Simulation summary

compound, space group, case, functional, remark, result, experiment
IrNi₃Cu₂, P3̄m1, -, HSE06, -, D(E) averaged from about 0.4 eV below to about 0.4 eV above E_F 0.292 states/eV per atom; spin polarisation of the electronic states near the Fermi level -42.60 %, -
PdGeTe, P213, -, HSE06, -, D(E) averaged from about 0.4 eV below to about 0.4 eV above E_F 0.243 states/eV per atom, -
Y4CSn2, I4/mmm, -, r2SCAN, -, cell length a 4.790 Å; c-axis lattice parameter 15.94 Å; crystal density 5.495 g/cm^3; mean nearest-neighbour (NN) spacing 2.664 Å; shortest interatomic contact 2.395 Å, -
AlPS₄, C2/m, -, PET-OMat-S+D3(BJ) (machine-learned potential), -, G_H 25.50 GPa; VRH-averaged elastic modulus E 61.36 GPa; ν (Hill average) 0.203, -
BaInP, P4/nmm, -, LDA, -, D(E) averaged from about 0.4 eV below to about 0.4 eV above E_F 0.297 states/eV per atom, -
ZrSn4S10, C2/m, -, EV93, -, theoretical smallest valence-to-conduction band gap at the same k-point 1.497 eV, -
(101) Pd₃Al surface, I4/mcm, 6.7 Å film, r2SCAN-L, doubtful: it includes the strain energy of another functional's geometry, E_surf 1.40 J/m², -
4Hb-TaSe2, P63/mmc, -, r2SCAN+D3(BJ), -, D(E) averaged from about 0.4 eV below to about 0.4 eV above E_F 0.527 states/eV per atom, -
TaVCdBr₆, Cm, -, r2SCAN+D3(BJ), -, crystal density 5.994 g/cm^3; mean nearest-neighbour (NN) spacing 2.656 Å; cell length a 14.53 Å; unit cell dimension b 3.644 Å; c-axis lattice parameter 9.080 Å; β (conventional cell) 108.3 °, -
Pd₂AsTe, -, "(112̄0)-oriented film, about 8 Å thick, with Se for the outermost Te", HSE12s, -, theoretical band gap 0.00 eV, -
Na₃MoCl₆, P3̄1c, "Nb_Mo, 1 in 4", HSE06, "doubtful: the run may have ended in a false, metastable or unconverged electronic or spin state", theoretical largest spacing between adjacent energy levels near the Fermi level 1.703 eV; theoretical E_LUMO − E_HOMO 1.703 eV; total spin magnetic moment of the cell 3 μ_B, -
ordered AuCu₂Mg₀.₅Zn₀.₅, C222, -, PBEsol, -, volume 13.7 A^3/atom, -
YAu₂, I4/mmm, -, LDA, doubtful: it includes the strain energy of another functional's geometry, formation enthalpy -0.87 eV per atom, formation enthalpy -253.8 kJ/mol (high-temperature direct synthesis calorimetry)
Y2CoGa2, C2/m, -, PET-OMat-S (machine-learned potential), -, K_0 78 GPa, -
NbMo3Fe8, P3m1, "Ni substituting for Fe (site 4 of 4), 1 in 24", PBEsol, doubtful, cell length a 4.640 Å; c-axis lattice parameter 7.654 Å; mean dopant–neighbour distance over the 12 closest atoms 2.529 Å; volumetric strain based on volume per atom -0.043 %, -
(100) MnNi₃ surface, I4/mmm, 5.3 Å film, PBEsol, -, work function Φ 4.81 eV, -